Simulation summary

## Mg2STe (P63mc)
DFT-PBEsol results
volume: 27.5 Å³/atom

## AgAl₃ (P4/mmm), -3% biaxial strain parallel to (001)
DFT-PBEsol results
volume: 15.6 Å³/atom

## LiLa₄AuO₈ (Cmmm)
SevenNet-0+D3(BJ) (machine-learned potential) results
volume: 14.0 Å³/atom
lab value: volume = 14.80 Å³/atom (diffraction)

## Co2Ga (Cmmm)
MACE-MPA-0 (machine-learned potential) results
volume: 12.1 Å³/atom

## B82 Ni₂In
DFT-r2SCAN results
volume: 13.7 Å³/atom
lab value: volume = 13.56 Å³/atom (diffraction)

## MgSn5O6 (Pm), at 7.5 GPa
PBE+D3(BJ) results
volume: 15.3 Å³/atom

## RuCoNi₃Al₅ (Amm2), [010] axis strained uniaxially by +1.5%
DFT-PBE results
volume: 12.4 Å³/atom

## AlB₃N₄ (Pmm2), under 2 GPa
GFN1-xTB (tight binding) results
volume: 10.3 Å³/atom

## RuPdNiSi₆ (P3m1)
DFT (LDA) results
volume: 14.3 Å³/atom

## Ag₅CdSn₂ (Pmm2), [100] axis strained uniaxially by +2%
vdW-DF-cx results
volume: 19.0 Å³/atom

## Sr₂NbTiO₆ (P4/mmm)
DFT-PBEsol results
volume: 12.6 Å³/atom

## Na2CdF2Cl2 (P4/mmm)
PET-MAD-S 1.6+D3(BJ) (machine-learned potential) results
volume: 23.3 Å³/atom